Simulation summary

Within DFT-r2SCAN, EuRhSi3 in I4mm is found to have a maximum sphere-projected spin moment of 6.66 μB.
Ti8Co2Bi in C2/m was studied in DFT-r2SCAN, where its maximum sphere-projected spin moment equals 0.63 μB.
cobalt(II) hexafluoroantimonate in P-1 was studied in r2SCAN+U+rVV10, where its maximum sphere-projected spin moment equals 2.66 μB.
Within DFT-r2SCAN, TaV2Pt8 in C2/m is found to have a maximum sphere-projected spin moment of 1.20 μB.
Within DFT-r2SCAN, VCrAl in P3m1 is found to have a maximum sphere-projected spin moment of 2.07 μB.
RbCuFe(PO4)2 in P21/c was studied in r2SCAN+U, where its maximum sphere-projected spin moment equals 4.03 μB and its energy of the lowest competing magnetic order relative to the lowest altermagnetic order equals -5.1 meV per magnetic atom.
Cu3Co(PO4)4 in Pm was studied in r2SCAN+U, where its maximum sphere-projected spin moment equals 2.99 μB.
KMnSe2 in P-1 was studied in r2SCAN+rVV10, where its maximum sphere-projected spin moment equals 3.52 μB.
Within DFT-r2SCAN, Mn6CN in R-3 is found to have a maximum sphere-projected spin moment of 3.13 μB.
Within r2SCAN+U+rVV10, TlBiVCl6 in P-31c is found to have a maximum sphere-projected spin moment of 2.50 μB.
La2FeIn8 in P4/mmm was studied in DFT-r2SCAN, where its maximum sphere-projected spin moment equals 2.72 μB.
Within DFT-r2SCAN, Co6NiP4 in P-6m2 is found to have a maximum sphere-projected spin moment of 0.58 μB.
Within r2SCAN+U, BiCoIrO6 in P4_2nm is found to have a maximum sphere-projected spin moment of 2.55 μB and an energy of the lowest competing magnetic order relative to the lowest altermagnetic order of -10 meV per magnetic atom.
Within DFT-r2SCAN, UPdSb2 in P4/nmm is found to have a maximum sphere-projected spin moment of 2.47 μB.
Within r2SCAN+U, iron(III) arsenate in I-4 is found to have a maximum sphere-projected spin moment of 3.84 μB. In the lab, FeAsO4 (P21/c) shows an ordered moment of 4.01 μB (for Fe, 4.2 K, time-of-flight neutron powder diffraction).
Ba2Cu3F12 in P-1 was studied in DFT-r2SCAN, where its maximum sphere-projected spin moment equals 1.08 μB.